C10H6Cu2N4 (C2/c): calculated and measured properties

Volume. Calculations give 11.18 Å³/atom with r2SCAN+rVV10. Measurements give 11.91 Å³/atom (100 K, diffraction).